First-principles data

derived from HSE06, and from the study of self-trapping (r2SCAN, with the carrier's self-interaction removed), with any spin-orbit correction predicts that L-Mg₂NF has a theoretical band gap, with any spin-orbit shift, less the depth of the self-trapped hole's level of 2.36 eV.
r2SCAN gives Sr₃Sb₂Te₂S₄ [R-3m, #166] a shear modulus of 18 GPa and a Young's modulus of 46 GPa.
r2SCAN predicts that the (10-12) surface plane of TcRu₃ [P6₃/mmc, #194] has a work function of 4.4 eV.
r2SCAN+rVV10 predicts that the (101) surface plane of K₃SeI [Pnma, #62] has a surface energy of 0.2 J/m2.
r2SCAN predicts that YFeAl₅ [P4/mmm, #123] has a bulk modulus of 89 GPa.
r2SCAN+rVV10 gives the (130) surface of PbLa5Te4 [I4/m] a work function of 3.0 eV.
r2SCAN predicts that the (112) surface of HfTa2B4 [Immm] has a surface energy of 3.2 J/m2.
r2SCAN gives TaWB [Cmcm, #63] a volume of 13 Å³/atom.
r2SCAN gives Mg₃N₂ [Ia-3, #206] a volume of 12 Å³/atom.
r2SCAN+rVV10 gives AgHg3Cl8 [P-1] a shear modulus of 8 GPa and a Young's modulus of 21 GPa.
r2SCANh predicts that ZnSc₁₁W₁₂O₄₈ [P1, #1] (remark: the magnetic order is undecided) has a largest atomic moment of 0.41 μB, a magnetisation of 0.01 T and a lead of parallel spins over the best other order of -17 meV per magnetic atom.
r2SCAN gives Sc₄In₂O₉ [P-3c1, #165] an elongation of the equilibrium shape of 1, a flatness of the equilibrium shape of 1.01, a share of the equilibrium shape on its main form of face of 55 %, a mean surface energy of the equilibrium shape of 1.45 J/m², a formation energy of a 5 nm particle of -3.012 eV per atom and a sphericity of the equilibrium shape of 0.93.
HSEsol predicts that Sc₇In₈AlSe₁₆ [C2/m, #12] has a formation energy of -1.3 eV/atom.
HSE06 gives half-Heusler ThPtSn a theoretical least direct gap of 1.24 eV, a density of 11.67 g/cm³ and an energy above competing phases of -139 meV/atom.
r2SCAN+rVV10 gives the (21-30) surface plane of Rb₂PtC₂ [P-3m1, #164] a surface energy of 0.5 J/m2.
PBEsol predicts that V2MoRu [Fm-3m] has a bulk modulus of 265 GPa.
RPBE gives the (112) surface plane of SrZnIn₃ [I4mm, #107] an adsorption energy of whole NH3 in RPBE of -0.57 eV.
r2SCAN+rVV10 gives Bi₇TcSb₂₄Se₄₈ [P1, #1] a bulk modulus of 27 GPa.
r2SCAN gives clinopyroxene CaZnGe2O6 [C2/c] a volume of 12 Å³/atom. Experimentally, it has a volume of 12.01 Å³/atom (298 K, diffraction).
HSE06 predicts that PdIn₂₆N₂₇ [F-43m, #216] has a theoretical band gap of 0.3 eV.
r2SCAN gives the (100) surface plane of B19 MoIr a surface energy of 2.7 J/m2.
the study of adsorption in HSE06+D4 (starting from r2SCAN's structures) predicts that the (110) surface plane of ScPt₂Si [Pnma, #62] has an adsorption energy of H by HSE06+D4 of -0.88 eV, an adsorption energy of CO by HSE06+D4 of -1.87 eV and an adsorption energy of H less that of CO by HSE06+D4 of 0.99 eV.
r2SCAN gives CaInN [P4/nmm, #129] a volume of 18 Å³/atom.
the study of doping limits (r2SCAN, against HSE06's band edges) predicts that YBiV2O8 [I-4m2] has a n-type doping limit below the conduction-band bottom of 0.40 eV.